First-principles data

* CuAu-ordered Ga2PAs (space group P-4m2): r2SCAN atomic volume 22 Å^3/atom
* hexagonal Cu3Mn2Sb4 (space group P63/mmc, hexagonal): PBE atomic volume 18 Å^3/atom
* tetragonal Ga5InN6 (space group P4/mmm, tetragonal): PET-MAD-S 1.6 (machine-learned potential) atomic volume 10 Å^3/atom
* trigonal NbVN2 (space group P3m1, trigonal), under uniaxial strain of +1% in the [1-100] direction: PET-MAD-S 1.6 (machine-learned potential) atomic volume 12 Å^3/atom
* monoclinic RuCoNi2Si8 (space group P2/m, monoclinic): PET-OMat-S (machine-learned potential) atomic volume 14 Å^3/atom
* Pb2ZrTiO6 (space group P4mm), -1% uniaxial strain along [110]: PBE atomic volume 14 Å^3/atom
* InGaAl2P4 (space group Pmm2): PBEsol atomic volume 21 Å^3/atom
* alpha-Mg3Sb2: r2SCAN atomic volume 26 Å^3/atom [expt.: volume = 26.18 Å³/atom (diffraction)]
* PbSnO3 (space group Amm2): SevenNet-0 (machine-learned potential) atomic volume 14 Å^3/atom [expt.: PbSnO3 (Fd-3m): volume = 15.39 Å³/atom (diffraction)]
* cubic InN (space group F-43m, cubic): BLYP atomic volume 17 Å^3/atom [expt.: InN (P63mc): volume = 15.39 Å³/atom (diffraction)]
* tetragonal Sr2HfTiO6 (space group P4/mmm, tetragonal), P = 8 GPa: PBE atomic volume 13 Å^3/atom
* monoclinic Ga8P5As3 (space group Pm, monoclinic), biaxial ε_∥ = +1%, (100) plane: PET-OMat-S (machine-learned potential) atomic volume 22 Å^3/atom
* cubic CaTiO3: PET-OMat-S (machine-learned potential) atomic volume 12 Å^3/atom [expt.: CaTiO3 (Pnma): volume = 11.18 Å³/atom (diffraction)]
* CsCl-type AlPt: PBE atomic volume 15 Å^3/atom
* TaNbP2 (space group Imm2): r2SCAN atomic volume 16 Å^3/atom
* rhombohedral In2CTe (space group R3m, rhombohedral), biaxial ε_∥ = -1%, (0001) plane: PBE atomic volume 25 Å^3/atom
* tetragonal AlRh2 (space group I4/mmm, tetragonal): MACE-MPA-0 (machine-learned potential) atomic volume 14 Å^3/atom
* cubic TiGeO4 (space group F-43m, cubic), P = 3 GPa: rigid-ion Morse (force field) atomic volume 21 Å^3/atom
* orthorhombic In2TeS (space group Ima2, orthorhombic): PET-OMat-S (machine-learned potential) atomic volume 31 Å^3/atom
* Ru2Ge3 (space group P-4c2): r2SCAN atomic volume 15 Å^3/atom [expt.: volume = 14.76 Å³/atom (diffraction)]
* monoclinic ScAlO3 (space group Cm, monoclinic), biaxial ε_∥ = +0.75%, (100) plane: PET-OMat-S+D3(BJ) (machine-learned potential) atomic volume 11 Å^3/atom [expt.: unstrained ScAlO3 (Pnma): volume = 9.30 Å³/atom (293 K, diffraction)]
* cubic GeZrO3 (space group Pm-3m, cubic): PBE atomic volume 14 Å^3/atom
* chalcopyrite CuAlS2: SevenNet-l3i5 (machine-learned potential) atomic volume 19 Å^3/atom [expt.: volume = 18.57 Å³/atom (diffraction)]
* orthorhombic Pb2BiNbO6 (space group Pmm2, orthorhombic): r2SCAN+rVV10 atomic volume 17 Å^3/atom
* Ga3AlN3Sb (space group P3m1): MACE-MPA-0 (machine-learned potential) (remark: doubtful: it relaxed to a cell whose proportions differ from the given one's by over 8%) atomic volume 15 Å^3/atom
* Cu3Au-type HfRh3, P = 12 GPa: PBE atomic volume 15 Å^3/atom [expt.: HfRh3 (Pm-3m) at ambient pressure: volume = 14.96 Å³/atom (diffraction)]
* rhombohedral AlBAs2 (space group R3m, rhombohedral): optB88-vdW atomic volume 19 Å^3/atom
* orthorhombic ScInN2 (space group Pmn21, orthorhombic), under uniaxial strain of +2.4% in the [001] direction: LDA atomic volume 15 Å^3/atom
* tetragonal W2AuAl5 (space group P4/mmm, tetragonal), biaxial ε_∥ = +1%, (001) plane: PBE atomic volume 16 Å^3/atom
* AlSb, under uniaxial strain of +3% in the [001] direction: SevenNet-0 (machine-learned potential) atomic volume 30 Å^3/atom [expt.: unstrained AlSb (F-43m): volume = 28.86 Å³/atom (diffraction)]
* B27 TiSi: PET-MAD-S 1.6 (machine-learned potential) atomic volume 15 Å^3/atom
* trigonal PdPtSe2 (space group P-3m1, trigonal): PBE atomic volume 19 Å^3/atom